Calculated properties

r²SCAN run on orthorhombic In₃Sb (Pmm2), (100) in-plane biaxial strain of -3.6% (remark: doubtful: it relaxed to a cell whose proportions differ from the given one's by over 8%) finished: average volume per atom = 26 A^3/atom
GGA-PBEsol run on Bi2Al4O9 (Pbam), -2.25% biaxial strain in the (001) plane finished: average volume per atom = 12 A^3/atom [experiment: unstrained Bi2Al4O9 (Pbam): volume = 11.91 Å³/atom (diffraction)]
LDA run on orthorhombic Al₂B₂N₃Sb (Amm2), under 4 GPa finished: average volume per atom = 13 A^3/atom
PBE+U run on monoclinic Cr₄O₁₅Sr₆Y₂ (C2) finished: average volume per atom = 15 A^3/atom
non-SCC DFTB (tight binding) run on w-BN (P63mc), +1% uniaxial strain along [0001] finished: average volume per atom = 6 A^3/atom [experiment: unstrained BN (F-43m): volume = 5.91 Å³/atom (diffraction)]
MACE-MPA-0 (machine-learned potential) run on monoclinic Ge₂PdPt₂Si₂V (Pm) finished: average volume per atom = 16 A^3/atom
WC run on WC-type niobium nitride, -1% [0001] uniaxial strain finished: average volume per atom = 11 A^3/atom [experiment: unstrained NbN (P-6m2): volume = 10.44 Å³/atom (diffraction)]
GGA-PBE run on Mo6Mn2Co4C (Fd-3m) finished: average volume per atom = 12 A^3/atom
rev-vdW-DF2 run on monoclinic F₂Ge₂O (C2/m), (001) in-plane biaxial strain of -0.5% finished: average volume per atom = 16 A^3/atom
GGA-PBEsol run on cubic Br₃Li₆N (Fm3̄m), under 16 GPa finished: average volume per atom = 13 A^3/atom [experiment: Br3Li6N (Fm-3m) at ambient pressure: volume = 17.59 Å³/atom (diffraction)]
GGA-PBE run on orthorhombic ordered Hf₀.₅Zr₀.₅WP₂ (Pmm2), (010) in-plane biaxial strain of -0.75% finished: average volume per atom = 16 A^3/atom
PBE+rVV10L run on zincblende gallium antimonide finished: average volume per atom = 30 A^3/atom
GGA-PBEsol run on tetragonal AlCo₂Ti (P4/mmm) finished: average volume per atom = 12 A^3/atom
GGA-PBEsol run on orthorhombic B₄Fe₄SiZn (Cmmm), treated as non-magnetic finished: average volume per atom = 9 A^3/atom
EAM (force field) run on ZrTiCu2 (P4mm), -0.5% biaxial strain in the (001) plane finished: average volume per atom = 15 A^3/atom
r²SCAN run on orthorhombic ordered Hf₀.₅Zr₀.₅Si₀.₅Ge₀.₅ (Pmma) finished: average volume per atom = 19 A^3/atom